| formula | space group | observed | functional | result |
|---|---|---|---|---|
| PbCa$_{2}$O$_{4}$ | Pbam, orthorhombic | band gap = 2.94 eV (orthorhombic, powder) | HSE06 hybrid DFT | calculated band-gap energy 2.8 eV |
| VCo$_{2}$O$_{5}$ | C2/c, monoclinic | - | HSE06 hybrid DFT | calculated minimum direct band gap 2.62 eV; ρ 4.37 g/cm^3 |
| AlNiCu$_{2}$O$_{4}$ | P2/m, monoclinic | - | r²SCAN+U | shear modulus G 63.4 GPa; Young's modulus of elasticity 169 GPa |
| BeB$_{2}$C$_{2}$ | Pm, monoclinic | - | the RPA on the volume (on PBEsol's orbitals) | volume in the random-phase approximation 7.95 Å^3/atom |